Computed values

When In2Ga2PSb3 (P-4m2) is calculated with PBEsol, the lowest optical phonon at the zone centre (negative if imaginary) is 39.79 cm⁻¹. When zirconium niobium aluminum nitride (ZrNb₃AlN₅) (Imm2, No. 44) is calculated with PET-OMat-S (machine-learned potential), the energy of formation is -1.12 eV per atom. We ran BEEF-vdW on NaPbMnH6 (F-43m) and found that its bulk modulus is 33 GPa. We ran PBEsol+DMFT on titanium(IV) selenide (P6₃mc, No. 186) ((0001) biaxial strain, ε = -3%) and found that its largest lasting moment of a d shell in the paramagnet is 0.083 μB, its largest instantaneous moment of a d shell is 1.490 μB and its mass enhancement of the quasiparticles is 1.108. We ran SOGGA on AuNi2InSn4 (P-3m1) (remark: doubtful: it includes the strain energy of another functional's geometry) and found that its energy of formation is -0.24 eV per atom. When TaVSi₂As₂ (P4mm, No. 99) is calculated with r2SCAN-L, the density of states within about 0.2 eV of the Fermi level is 0.262 states/eV per atom. When Gd₂HfN₂S₂ (I4/mmm, No. 139) is calculated with HSE06, the net moment is 2.00 μB per atom. When TiFe₂CoNi intermetallic (P4mm, No. 99) is calculated with PBEsol, the density is 7.736 g/cm³, the mean distance to the nearest neighbour is 2.458 Å, the lattice constant a is 2.890 Å, the lattice constant c is 14.25 Å and the mean distance from the Ti site to its 12 nearest neighbours is 2.724 Å. We ran BEEF-vdW on Ba4Pd4Li3AuZn4 (R3m) and found that its energy of formation is -0.48 eV per atom. When 2H-YCuO₂ is calculated with RPA@r2SCAN, the energy of formation is -2.66 eV per atom. We ran HSE06 on WRu5Al4 (P4/mmm) (at 5 GPa) and found that its calculated band gap is 0.00 eV. We ran WC on WMnFeZn intermetallic (F-43m, No. 216) and found that its calculated band gap is 0.00 eV. When unstrained VO2 (Pnma) is measured, the volume is 11.21 Å³/atom (diffraction). When paramontroseite vanadium(IV) oxide (Pnma, No. 62) ((010) biaxial strain, ε = -1.6%) is calculated with r²SCAN, the volume is 10.2 Å³ per atom. When Fe0.5Ni0.5 (alloy, Fm-3m) is measured, the ordered moment is 2.54 μB (single crystal, for Fe, 300 K, disordered, neutron scattering). When L10 NiFe is calculated with rev-vdW-DF2+SOC, the density of states within about 0.2 eV of the Fermi level is 0.645 states/eV per atom, the largest spin moment on one atom is 2.494 μB and the largest orbital moment on one atom, in size is 0.047 μB. We ran PBEsol on HfNi₆Zn intermetallic (P-6m2, No. 187) and found that its density of states within about 0.2 eV of the Fermi level is 1.127 states/eV per atom, its spin polarisation near the Fermi level is -14.56 % and its largest spin moment on one atom is 0.073 μB. We ran PBEsol on CuTlTe2 (I-42d) (on the lattice of CuInTe2) and found that its density of states within about 0.2 eV of the Fermi level is 0.106 states/eV per atom. We ran r²SCAN on lutetium zinc silicide (Lu₂Zn₃Si) (Fmmm, No. 69) and found that its calculated band gap is 0.00 eV. When Sn5STe4 (Imm2) is calculated with r²SCAN, the longest distance from Sn to its first shell of neighbours is 3.682 Å. When NiCdF6 (R-3) is calculated with HSE06, the calculated band gap is 3.85 eV. We ran HSE06 on Cu₂SnSeS₂ (Cc, No. 9) and found that its energy of formation is -0.42 eV per atom. In experiments on unstrained BiNbO4 (phase not stated), the band gap is 3.5 eV. When bismuth orthoniobate (Cmc2₁, No. 36) (-1% [100] uniaxial strain) is calculated with r²SCAN, the calculated band gap is 2.75 eV. When YGa intermetallic (Cmcm, No. 63) (ε = +2% along [100], all other strain components zero) is calculated with LDA, the density of states within about 0.2 eV of the Fermi level is 0.837 states/eV per atom and the mean Fermi velocity is 2.920 10⁵ m/s. When Ni₂Co₇ intermetallic (Immm, No. 71) ((100) biaxial strain, ε = +1%) is calculated with MEAM (force field), the volume is 11.2 Å³ per atom. We ran HSE06 on lithium scandium bismuth oxide (LiSc₂BiO₆) (R3, No. 146) ((0001) biaxial strain, ε = -1.5%) and found that its volume is 11.7 Å³ per atom.